MACE-MPA-0 (machine-learned potential) run on rhombohedral Hg4ZnSSe4 in R3m, No. 160, at the lattice parameters of Cd4ZnSSe4 (remark: without LO-TO splitting) finished: top optical phonon = 245 cm⁻¹
PET-MAD-S 1.6+D3(BJ) (machine-learned potential) run on monoclinic Rb2TiCl2Br4 in C2/m, No. 12 (remark: without LO-TO splitting) finished: top optical phonon = 344 cm⁻¹
PET-OMat-S (machine-learned potential) run on rhombohedral CdScAsSe in R3m, No. 160 (remark: without LO-TO splitting) finished: top optical phonon = 252 cm⁻¹
DFT-HSE06 run on rhombohedral MnCo3 in R-3m, No. 166 (remark: without LO-TO splitting) finished: top optical phonon = 276 cm⁻¹
DFT-r2SCAN run on tetragonal bismuth selenide in P-421c, No. 114 (remark: without LO-TO splitting) finished: top optical phonon = 195 cm⁻¹ [observed: Bi2Se3 (R-3m): highest zone-centre phonon 180 cm⁻¹ (bulk A1g(2) mode, cooled in He-flow cryostat, Raman scattering)]
SevenNet-0 (machine-learned potential) run on Ag8SeF6 in R-3 (remark: without LO-TO splitting) finished: top optical phonon = 285 cm⁻¹
PET-OMat-S (machine-learned potential) run on wolframite indium tantalate in P2/c, No. 13, -1% (001) biaxial strain (remark: without LO-TO splitting) finished: top optical phonon = 793 cm⁻¹ [observed: unstrained InTaO4 (P2/c): highest zone-centre phonon 829 cm⁻¹ (powder, Raman scattering)]
DFT-r2SCAN run on rhombohedral MgCdPd3Si in R3m, No. 160, under uniaxial strain of +0.8% in the [1-100] direction (remark: without LO-TO splitting) finished: top optical phonon = 350 cm⁻¹
DFT-r2SCAN run on monoclinic Cu2HfS3 in C2/m, No. 12 (remark: without LO-TO splitting) finished: top optical phonon = 368 cm⁻¹
DFT-PBEsol run on monoclinic SrAgO2 in C2/m, No. 12, under uniaxial strain of +2.4% in the [001] direction (remark: without LO-TO splitting) finished: top optical phonon = 517 cm⁻¹
DFT-PBEsol run on hexagonal Ta2Ga in P63/mmc, No. 194 (remark: without LO-TO splitting) finished: top optical phonon = 233 cm⁻¹
PBEsol+D3 run on rhombohedral RbK4AuSb2 in R-3m, No. 166 (remark: without LO-TO splitting) finished: top optical phonon = 181 cm⁻¹